We ran AM05 on rock-salt calcium monoselenide ((001) in-plane biaxial strain of -3%, no out-of-plane cell relaxation) and found that its computed energy gap is 1.71 eV. In experiments on unstrained CaSe (NaCl type, Fm-3m), the band gap is 3.85 eV (single crystal, 2 K, indirect, X conduction band to Γ valence band).

We ran DFT-PBEsol on rhombohedral tetraaluminium tricarbide in R-3m (+0.8% uniaxial deformation along [0001]) and found that its C33 is 354.5 GPa, its C44 is 103.4 GPa, its energy relative to the unstrained structure is 0.756 meV/atom, its axial stress under uniaxial loading (tensile positive) is 2.791 GPa, its polycrystalline Poisson's ratio ν (Hill average) is 0.216 and its v_L (polycrystal) is 10.28 km/s.

When clausthalite (lead monoselenide) ((001) in-plane biaxial strain of -2.4%) is calculated with DFT (LDA), the cell volume per atom is 25.8 Å3/atom. Experimentally, unstrained PbSe (Fm-3m) has a volume of 28.67 Å³/atom (298 K, diffraction).

When CuZnSTe in R3m is calculated with DFT (r2SCAN) (remark: doubtful), the lattice parameter c is 20.40 Å.

When Cs2TeI6 in Fm-3m (at 1.5 GPa) is calculated with DFT (LDA) (remark: without LO-TO splitting), the top zone-centre optical mode is 179 cm-1.

When BaLi₅ in P6/mmm is calculated with DFT-PBE, the computed energy gap is 0.00 eV.

We ran DFT-PBEsol on cubic SrF2 in Fm-3m and found that its cell volume per atom is 16.0 Å3/atom. Experimentally, it has a volume of 16.26 Å³/atom (diffraction).

When Mg₂La in Fd-3m is calculated with PET-MAD-S 1.6 (machine-learned potential), the cell volume per atom is 28.0 Å3/atom. As measured, Mg2La (Fd-3m) has a volume of 28.14 Å³/atom (diffraction).